1. YWN2 (Pnma): r2SCAN formation energy -1.27 eV/atom
2. CsI<sub>2</sub> (C2/m, No. 12): PBEsol formation energy -1.28 eV/atom
3. MgFe3O4 (Pm-3m): r2SCAN formation energy -1.67 eV/atom
4. monoclinic In₂SSeTe (#8): rev-vdW-DF2 (remark: doubtful: it includes the strain energy of another functional's geometry) formation energy -0.43 eV/atom
5. Zr2CoNiGe2 (Pmc21): PBEsol formation energy -0.82 eV/atom
6. AlW (Fd-3m, No. 227): PET-OMAD-S (machine-learned potential) formation energy 0.01 eV/atom
7. PtGeSb (P2<sub>1</sub>/c, No. 14): r2SCAN formation energy -0.46 eV/atom
8. AlGa<sub>4</sub>InAs<sub>3</sub>N<sub>3</sub> (P1, No. 1): PET-MAD-S 1.6 (machine-learned potential) formation energy -0.37 eV/atom
9. TaHfGe (I4/mmm, No. 139): r2SCAN formation energy -0.63 eV/atom
10. AgY<sub>4</sub> (I4/mmm, No. 139): SevenNet-l3i5 (machine-learned potential) formation energy -0.14 eV/atom
11. Pt3PdSe8 (R-3m): r²SCAN+D3(BJ)-ATM formation energy -0.41 eV/atom
12. Ni<sub>8</sub>ZrHf<sub>3</sub>Mg<sub>4</sub> (I4/mmm, No. 139): PBEsol formation energy -0.29 eV/atom
13. Mg2NbPd3 (P4/mmm): optB86b-vdW (remark: doubtful: it includes the strain energy of another functional's geometry) formation energy -0.57 eV/atom
14. RuO<sub>2</sub> (C2/m, No. 12): vdW-DF-C09 formation energy -1.22 eV/atom [experiment: RuO2 (P42/mnm): formation enthalpy = -313.5 kJ/mol (298.15 K, solid-electrolyte emf with measured heat capacities)]
15. InCu<sub>3</sub>Au (Imma, No. 74): GAM (remark: doubtful: it includes the strain energy of another functional's geometry) formation energy -0.01 eV/atom
16. PtNi<sub>3</sub>S<sub>4</sub> (Fmmm, No. 69): PBEsol formation energy -0.40 eV/atom
17. Sc<sub>2</sub>La<sub>2</sub>Ge<sub>2</sub>N (I4/mmm, No. 139): HSE06 (remark: doubtful: it includes the strain energy of another functional's geometry) formation energy -1.31 eV/atom
18. SrCaPt2SiGe5 (Amm2): vdW-DF-C09 (remark: doubtful: it includes the strain energy of another functional's geometry) formation energy -0.65 eV/atom
19. Cs2ZnSnTe2Se2 (C2): WC (remark: doubtful: it includes the strain energy of another functional's geometry) formation energy -0.70 eV/atom
20. ScYSi (I4/mmm, No. 139): r2SCAN formation energy -0.75 eV/atom
21. SnPb<sub>3</sub>O<sub>6</sub> (R-3, No. 148): MACE-MPA-0 (machine-learned potential) formation energy -1.30 eV/atom
22. Ni<sub>7</sub>Co (Fm-3m, No. 225): RPA@PBEsol (remark: doubtful: it includes the strain energy of another functional's geometry) formation energy 0.01 eV/atom
23. TaZrSe<sub>2</sub>Te<sub>2</sub> (P-3m1, No. 164): HSE06+D3(BJ) formation energy -0.98 eV/atom
24. W<sub>2</sub>TaTi (F-43m, No. 216): HSE06 (remark: doubtful: it includes the strain energy of another functional's geometry) formation energy 0.01 eV/atom
25. GaFeMn<sub>2</sub> (Fm-3m, No. 225): HSE06 (remark: doubtful: it includes the strain energy of another functional's geometry) formation energy 0.21 eV/atom
26. CaZrO3 (Cmcm): SevenNet-l3i5 (machine-learned potential) formation energy -3.20 eV/atom [experiment: CaZrO3 (Pnma): formation enthalpy = -1776 kJ/mol (powder, 298.15 K, hydrofluoric acid solution calorimetry)]
27. Pt2NiAl4 (R-3m): HSE06 (remark: doubtful: it includes the strain energy of another functional's geometry) formation energy -1.01 eV/atom
28. V<sub>3</sub>SiC (Pnma, No. 62): HSE06 (remark: doubtful: it includes the strain energy of another functional's geometry) formation energy -0.73 eV/atom
29. InAu2Sb (R-3m): optB88-vdW (remark: doubtful: it includes the strain energy of another functional's geometry) formation energy 0.01 eV/atom
30. Mo<sub>3</sub>V<sub>5</sub> (P4/mmm, No. 123): PBEsol formation energy -0.10 eV/atom
31. InBiO<sub>3</sub> (Pnma, No. 62): MACE-MPA-0 (machine-learned potential) formation energy -1.53 eV/atom
32. Ba3Si2GeO9 (R-3m): SCAN+rVV10 formation energy -2.89 eV/atom